First-principles data

According to HSE06 hybrid DFT, hexagonal LiSrP (P-6m2) (ε_biax = +1.2% in the (11-20) plane) has a calculated smallest direct gap of 1.747 eV, a total energy per atom referenced to zero strain of 2.115 meV per atom and a mean in-plane stress (negative in compression) of 1.234 GPa.
At the vdW-DF3-opt1 level, rhombohedral Cd2Zn4S5Se (R3m) shows a calculated smallest direct gap of 1.111 eV.
According to DD-r²SCANH, hexagonal CaSe (P63/mmc) has a calculated smallest direct gap of 4.222 eV. Experimentally, CaSe (Fm-3m) has a smallest direct gap of 4.9 eV.
According to r²SCAN+D4, HgBe4S5 (I-4m2) (-1% uniaxial strain along [110]) has a calculated smallest direct gap of 2.425 eV.
At the GGA-PBEsol level, rhombohedral Sc2InAl2N5 (R-3m) (ε_biax = -1.2% in the (0001) plane) shows a calculated smallest direct gap of 1.533 eV.
At the GW (G0W0@PBEsol) level, VF5 (P4/n) shows a calculated smallest direct gap of 7.652 eV.
According to N12-SX, β-Si3N4 (applied [0001]–[11-20] shear of +1.12%) has a calculated smallest direct gap of 6.310 eV, a total energy per atom referenced to zero strain of 0.452 meV per atom and a shearing stress of 1.250 GPa. Experimentally, unstrained Si3N4 (c (cubic), Fd-3m) has a band gap of 4.8 eV.
At the HSE06+D3(BJ) level, trigonal CdAl2SnO6 (P-3m1) shows a calculated smallest direct gap of 0.488 eV and a directional harmonic mean hole mass ⟨1/m_h*⟩⁻¹ of 1.498 m0.
According to HSE06 hybrid DFT, Li2O (Pnma) has a calculated smallest direct gap of 7.407 eV.
At the r²SCAN+D3(BJ) level, rhombohedral SiP (R3m) shows a calculated smallest direct gap of 2.208 eV. Experiment gives SiP (Cmc21) a band gap of 1.71 eV.
At the GLLB-SC level, rhombohedral SbOF (R-3m) shows a calculated smallest direct gap of 5.787 eV.
According to WC, RbK2AgO2 (I4/mmm) has a calculated smallest direct gap of 1.668 eV.
According to HSE06 hybrid DFT, orthorhombic Cu2SnS2Se (Imm2) has a calculated smallest direct gap of 0.656 eV and a directional harmonic mean hole mass ⟨1/m_h*⟩⁻¹ of 0.300 m0.
According to RS-DDH+SOC, orthorhombic LaBiSc2O6 (Imm2) has a calculated smallest direct gap of 4.168 eV.
At the HSE06 hybrid DFT level, tetragonal ScNaTe2 (P-421m) (at the lattice parameters of ScAgTe2) shows a calculated smallest direct gap of 1.269 eV.
According to HSE06 hybrid DFT, tetragonal Cs2HfBr5I (I4mm) (uniaxial strain ε = -1% along [110]) has a calculated smallest direct gap of 3.826 eV.
At the RS-DDH level, monoclinic CsKWO2F4 (Cm) (ε_biax = +1.5% in the (001) plane) shows a calculated smallest direct gap of 6.918 eV.
According to vdW-DF, tetragonal Ca2Na2SeTeF2 (P4mm) has a calculated smallest direct gap of 1.980 eV.
At the QSGW level, cubic HfRuIrAl (F-43m) shows a calculated smallest direct gap of 0.424 eV.
At the revM11 level, half-Heusler HfPdSn (ε_biax = +2.4% in the (111) plane) shows a calculated smallest direct gap of 5.629 eV.
According to DFT-LDA, w-BN (uniaxial strain ε = +2.4% along [11-20]) has a calculated smallest direct gap of 7.769 eV. When BN (hexagonal (h-BN), P63/mmc) is measured, the smallest direct gap is 6.45 eV (film, doped, 300 K, photocurrent excitation spectroscopy).
According to vdW-DF-cx, orthorhombic LaLu3O6 (Pmn21) has a calculated smallest direct gap of 2.488 eV.
At the HSE06 hybrid DFT level, GeSe2O6 (P21/c) (+1% biaxial strain in the (100) plane) shows a calculated smallest direct gap of 5.803 eV. Experiment gives unstrained GeSe2O6 (P21/c) a band gap of 5.27 eV (powder, optical diffuse reflectance).
At the HSE06+D3 level, γ′-GaSe shows a calculated smallest direct gap of 1.760 eV. Experiment gives GaSe (P-6m2) a smallest direct gap of 2.13 eV (10 K, quoted from Cingolani 1988).
According to r2SCAN meta-GGA, trigonal Hf2N2S (P-3m1) (uniaxial strain ε = +1.5% along [0001]) has a calculated smallest direct gap of 2.381 eV.
According to WC, orthorhombic SnHfO4 (Pmmm) (at the lattice parameters of SnGeO4) has a calculated smallest direct gap of 3.396 eV.
At the HSE06 hybrid DFT level, monoclinic Ga3Al2As3P2 (Cm) (applied [001]–[010] shear of +2.25%) shows a calculated smallest direct gap of 2.123 eV, a total energy per atom referenced to zero strain of 2.157 meV per atom and a shearing stress of 1.402 GPa.
According to evGW0@PBEsol, trigonal Mg2CdO3 (P-3m1) (under 2 GPa) has a calculated smallest direct gap of 4.115 eV.
According to r²SCAN0, trigonal CsAgSeF6 (P312) (at the lattice parameters of CsKSeF6) has a calculated smallest direct gap of 6.479 eV.
At the GGA-PBEsol level, cubic Au3VTe4 (P-43m) (at the lattice parameters of Ag3VTe4) shows a calculated smallest direct gap of 0.676 eV.
According to r²SCAN50, monoclinic ScBiSe3 (P21/m) has a calculated smallest direct gap of 3.863 eV.
At the r²SCANh level, trigonal Sr2SH2 (P-3m1) (at the lattice parameters of Ba2SH2) shows a calculated smallest direct gap of 4.165 eV.